Ti5TaAl2C4 in P3m1 (+1.2% biaxial strain in the (0001) plane) was studied in revTPSS, where its computed electronic band gap equals 0.00 eV.

Si-II was studied in r2SCAN+rVV10, where its computed electronic band gap equals 0.00 eV. Measurements on Si (Fd-3m) find a band gap of 1.17 eV (0 K).

ZrWO5 in Pm, monoclinic was studied in PBE0@PBE, where its computed electronic band gap equals 3.02 eV.

Within PBEsol, In2Cu in I4/mmm, tetragonal is found to have a computed electronic band gap of 0.00 eV.

GeSiC2 in P3m1 (-1% biaxial strain in the (0001) plane) was studied in PBEsol, where its computed electronic band gap equals 1.54 eV.

WMoS3Se in P3m1, trigonal ((0001)-plane biaxial strain: +2%) was studied in PBE0@PBE, where its computed electronic band gap equals 1.70 eV.

Within PBE0@PBE, Cd3Br4Cl2 in P-1, triclinic ((100)-plane biaxial strain: -1.2%) is found to have a computed electronic band gap of 4.83 eV.

Within HSE06@PBE, cubic perovskite CaHfO3 is found to have a computed electronic band gap of 5.27 eV.

thortveitite-type In2Si2O7 was studied in AM05, where its computed electronic band gap equals 2.64 eV.

Within HSE06@PBE, an atomically thin sheet of BiInS3 is found to have a computed electronic band gap of 2.52 eV.

Within RPBE, an atomically thin sheet of NaSbSeTe (uniaxial strain of +2.4% parallel to the shortest primitive vector, no Poisson relaxation) is found to have a computed electronic band gap of 0.64 eV.

In3AlP3As in R3m, rhombohedral was studied in PBE, where its computed electronic band gap equals 0.76 eV.

BiI in F-43m, cubic was studied in optB88-vdW, where its computed electronic band gap equals 0.00 eV. Experimentally, BiI (C2/m) has a band gap of 0.17 eV (roughly, a direct gap, at 80 K, by angle-resolved photoemission, on a single crystal).

GeSi2O6 in C222, orthorhombic was studied in HSE06@PBE, where its computed electronic band gap equals 6.72 eV.

CaZnSeTe in R3m, rhombohedral (under 1.5 GPa pressure) was studied in HSE06@PBE, where its computed electronic band gap equals 1.37 eV.

Within PBE+D3, Cd2As2O7 in Fd-3m, cubic (lattice fixed to that of Cd2Sb2O7) is found to have a computed electronic band gap of 0.00 eV.

Within PBE, Hg2STe in P3m1 (+2% uniaxial strain along [0001], other dimensions held) is found to have a computed electronic band gap of 0.00 eV.

Within HSE06@PBE, ordered Ga1.5Al0.5O3 in Cm, monoclinic is found to have a computed electronic band gap of 4.49 eV. In the lab, Ga1.5Al0.5O3 (alloy, monoclinic beta, C2/m) shows a band gap of 5.15 eV (film, XPS energy loss onset).

Within PBE0, CsRbGe2Br6 in Pm, monoclinic is found to have a computed electronic band gap of 4.69 eV.

GeBi4Te7 in P-3m1, trigonal was studied in rev-vdW-DF2, where its computed electronic band gap equals 0.39 eV. In the lab, GeBi4Te7 (P-3m1) shows a band gap of 0.21 eV (electrical resistivity).

Within PBE0@PBE, Pb2GaSbO6 in P4/mmm (+2% biaxial strain in the (100) plane) is found to have a computed electronic band gap of 2.39 eV.

Within AM05, Cu2ZnSnO4 in P-3m1, trigonal ((0001)-plane biaxial strain: +2.25%) is found to have a computed electronic band gap of 0.00 eV.

Mo in Im-3m, cubic (under 4.5 GPa pressure) was studied in PW91+SOC, where its computed electronic band gap equals 0.00 eV. In experiments on Mo (Im-3m) at ambient pressure, the band gap is 0 eV (a metal, no gap).

Within r²SCAN, AuAg2Sn2 in Aea2, orthorhombic is found to have a computed electronic band gap of 0.00 eV.